formula & space group & case & measured & theory & remark & result \\
\hline
HfCu$_{8}$In$_{3}$ & P1 & point defect Cu$_{\mathrm{In}}$[0] (next to 12 Cu and 4 In), 36-site supercell & - & HSE03 & - & electronic DOS in a window of about ±0.4 eV centered on the Fermi energy 0.187 states/eV per atom \\
Mn3Sn & P63/mmc & - & ordered moment 3 μB (for Mn, by neutron diffraction) & r²SCAN & - & electronic DOS in a window of about ±0.4 eV centered on the Fermi energy 0.949 states/eV per atom; spin polarisation of the electronic states near the Fermi level -14.39 %; largest local spin magnetic moment μ$_{spin}$ 2.787 μ_B \\
Sc$_{4}$Ir$_{2}$Pt & R-3m & point defect V$_{\mathrm{Sc}}$[0] (11-fold site), 28-site supercell & - & mTASK & - & electronic DOS in a window of about ±0.4 eV centered on the Fermi energy 0.510 states/eV per atom \\
W$_{2}$Ru$_{3}$Ir$_{3}$ & Pm & point defect V$_{\mathrm{Ir}}$[0] (site 2 of 3), 32-site supercell & - & r2SCAN+D3(BJ)-ATM & - & electronic DOS in a window of about ±0.4 eV centered on the Fermi energy 0.597 states/eV per atom \\
ZrMoGe & Pnma & - & - & PBEsol & - & electronic DOS in a window of about ±0.4 eV centered on the Fermi energy 0.482 states/eV per atom \\
Zr$_{2}$IrCo & R-3m & - & - & r²SCAN & - & electronic DOS in a window of about ±0.4 eV centered on the Fermi energy 0.504 states/eV per atom; largest local spin magnetic moment μ$_{spin}$ 1.653 μ_B \\
Y$_{3}$PtPd$_{2}$Sn$_{3}$ & P31m & - & - & HSE06 & - & electronic DOS in a window of about ±0.4 eV centered on the Fermi energy 0.296 states/eV per atom \\
Pt$_{2}$B & P6$_{3}$/mmc & point defect Ti$_{\mathrm{Pt}}$, site fraction 1/16 & - & PBEsol & - & electronic DOS in a window of about ±0.4 eV centered on the Fermi energy 0.526 states/eV per atom \\
Ni$_{2}$In$_{3}$ & P-3m1 & point defect Ru$_{\mathrm{In}}$ (11-fold site), site fraction 1/18 & - & r2SCAN+rVV10 & - & electronic DOS in a window of about ±0.4 eV centered on the Fermi energy 0.463 states/eV per atom \\
Y$_{4}$SiSb$_{2}$ & I-42d & - & - & r2SCAN+rVV10 & - & electronic DOS in a window of about ±0.4 eV centered on the Fermi energy 0.764 states/eV per atom \\
Sb$_{8}$Te$_{3}$ & C2/m & point defect I$_{\mathrm{Te}}$ (6-fold site), site fraction 1/9 & - & HSE06+D3(BJ) & - & electronic DOS in a window of about ±0.4 eV centered on the Fermi energy 0.287 states/eV per atom \\
HfZr$_{2}$NbN$_{4}$ & I-4m2 & point defect V$_{\mathrm{Hf}}$[0], 32-site supercell & - & rMS-RPBEl & doubtful & electronic DOS in a window of about ±0.4 eV centered on the Fermi energy 0.312 states/eV per atom \\
ZrPd$_{5}$Ga & P4/mmm & - & - & r²SCAN & - & electronic DOS in a window of about ±0.4 eV centered on the Fermi energy 0.183 states/eV per atom \\
Mg$_{2}$YAg & F-43m & point defect C$_{\mathrm{i}}$[0], 32-site supercell & - & r²SCAN & - & electronic DOS in a window of about ±0.4 eV centered on the Fermi energy 0.478 states/eV per atom \\
In4BiTe3 & I4/mmm & - & - & r2SCAN+SOC & - & electronic DOS in a window of about ±0.4 eV centered on the Fermi energy 0.361 states/eV per atom \\
Ti3CuAl2 & P2/m & Co substituting for Cu, 1 in 4 & - & vdW-DF3-opt2 & - & electronic DOS in a window of about ±0.4 eV centered on the Fermi energy 0.983 states/eV per atom \\